We ran HSE06 hybrid DFT on trigonal AgAu2Cu9 in P-3m1 and found that its volume per atom is 13.4 Å³/atom.
When hexagonal SrCu2Al3 in P6/mmm is calculated with DFT-LDA, the volume per atom is 17.0 Å³/atom.
When Ta4AlGe in I422 is calculated with DFT-LDA, the volume per atom is 16.3 Å³/atom.
When tetragonal Ti2NbSi2 in P4/mbm ([110] axis strained uniaxially by +1.5%) is calculated with r2SCAN meta-GGA, the volume per atom is 15.4 Å³/atom.
We ran DFT (PBEsol) on orthorhombic In3AlSb3As in Pmm2 and found that its volume per atom is 31.4 Å³/atom.
We ran r2SCAN+rVV10 on Zr3SSeTe4 in P3m1 (+2% biaxial strain in the (0001) plane) and found that its volume per atom is 29.6 Å³/atom.
When orthorhombic BaCO3 in Imm2 is calculated with DFT (PBEsol), the volume per atom is 15.9 Å³/atom. Experimentally, BaCO3 (Pnma) has a volume of 15.22 Å³/atom (diffraction).
We ran AM05 on CaNiAgSi2 in F222 and found that its volume per atom is 16.7 Å³/atom.
We ran PET-OMAD-S+D3(BJ) (machine-learned potential) on InAl2BN4 in P-42m (at 7.5 GPa) and found that its volume per atom is 9.8 Å³/atom.
When rhombohedral Mg2CdSnS4 in R3m is calculated with DFT (PBEsol), the volume per atom is 19.6 Å³/atom.
We ran MACE-MPA-0 (machine-learned potential) on tetragonal ScIrPdIn in I-4m2 and found that its volume per atom is 17.3 Å³/atom.
We ran r2SCAN meta-GGA on monoclinic ScPt2Si2 in C2/m and found that its volume per atom is 16.5 Å³/atom.
We ran r2SCAN meta-GGA on cubic Na2O in Fm-3m and found that its volume per atom is 13.8 Å³/atom. As measured, Na2O (Fm-3m) has a volume of 14.25 Å³/atom (diffraction).
When rhombohedral LaPt2Al in R-3m is calculated with mBEEF, the volume per atom is 20.5 Å³/atom.
We ran r2SCAN+D3(BJ)-ATM on MgSc2SiN4 in I-42m and found that its volume per atom is 12.5 Å³/atom.
When orthorhombic Ti6CuRu2Zn3 in Cmmm is calculated with PET-OMat-S (machine-learned potential), the volume per atom is 15.1 Å³/atom.